Calculations on K_Ag in NaCl-type silver chloride (1 of 16 replaced) with optB88-vdW (remark: doubtful: it includes the strain energy of another functional's geometry) yield a substitution energy of -3.22 eV.
Calculations on BiSi31 (space group P1) with LDA yield a calculated gap between filled and empty levels of 0.000 eV.
With PBEsol+D3, we obtain for V_Al^× (site 1 of 3) in Na7Al3O8 (space group P-1) (supercell size: 36 atoms) a net spin moment of the cell of 3 μB and a largest spin moment on one atom of 0.879 μB.
With GGA-PBEsol, we obtain for the (001) surface of tetragonal WSi2 (space group I4/mmm) (3.9 Å film) a mean distance to the nearest neighbour of 2.520 Å, a distance between the film's outermost nuclei of 2.487 Å and a shortest distance between two atoms of 2.487 Å.
With LDA, we obtain for Se_Mo^× in 2H-molybdenum diselenide (space group P6_3/mmc) (24-atom supercell, Mo-rich conditions) (remark: doubtful: it includes the strain energy of another functional's geometry) a formation energy of 6.27 eV.
With GGA-PBEsol, we obtain for an atomically thin sheet of GePtS2Se2 (space group P2/m) (2-layer) an electron affinity of 4.88 eV.
With LDA, we obtain for ThCr2Si2-type YIr2Si2 a volume of 15.8 Å³/atom. In the lab, YIr2Si2 (P4/nmm) shows a volume of 16.12 Å³/atom (293 K, diffraction).
Calculations on V_Ti^× in TiNb2TaSi4 (space group Pmm2) (supercell size: 32 atoms) with GGA-PBE yield a density of states within about 0.4 eV of the Fermi level of 0.479 states/eV per atom.